{"formula": "CuLuO₃", "sg": "Pnma", "xc": "DFT (r2SCAN)", "average electronic contribution to the dielectric constant": 9.95}
{"formula": "Hg₂S₃Zn", "sg": "Cmc2₁", "xc": "DFT (r2SCAN)", "average electronic contribution to the dielectric constant": 7.67}
{"formula": "zircon-type yttrium orthovanadate", "xc": "DFT (r2SCAN)", "average electronic contribution to the dielectric constant": 4.00, "⟨ε_static⟩": 10.9, "mean polar optical phonon energy [meV]": 66, "mean phonon frequency [meV]": 49, "experimental value": "static permittivity 9.9 (polycrystal, microwave dielectric measurement)"}
{"formula": "tungsten(VI) oxide (WO₃)", "sg": "Pnma", "xc": "DFT (r2SCAN)", "average electronic contribution to the dielectric constant": 7.94, "experimental value": "WO3 (P21/c): electronic permittivity 5 (300 K)"}
{"formula": "Al₂RuTi", "sg": "F-43m", "xc": "DFT (r2SCAN)", "average electronic contribution to the dielectric constant": 26.60}
{"formula": "ordered GeSe₀.₅S₀.₅", "sg": "P2₁/m", "xc": "DFT (r2SCAN)", "average electronic contribution to the dielectric constant": 11.80, "⟨ε_static⟩": 18.7, "mean polar optical phonon energy [meV]": 31, "mean phonon frequency [meV]": 20}
{"formula": "Ba₈HfO₂₄Ti₇", "sg": "I4mm", "xc": "DFT (r2SCAN)", "average electronic contribution to the dielectric constant": 5.36}
{"formula": "As₂GeSe₄", "sg": "R-3m", "xc": "r2SCAN+rVV10 and r2SCAN", "average electronic contribution to the dielectric constant": 32.58}
{"formula": "Mo₂Te₆W", "sg": "P3m1", "xc": "r2SCAN+rVV10 and r2SCAN", "average electronic contribution to the dielectric constant": 14.11}
{"formula": "NdOSbZn", "sg": "P4/nmm", "xc": "DFT (r2SCAN)", "average electronic contribution to the dielectric constant": 10.35}
{"formula": "Ga₄GeSb₂Te", "sg": "I-42m", "xc": "r2SCAN+rVV10 and r2SCAN", "average electronic contribution to the dielectric constant": 14.49}
{"formula": "B₃H₁₂Li₂Rb", "sg": "P6₂22", "xc": "DFT (r2SCAN)", "average electronic contribution to the dielectric constant": 2.40}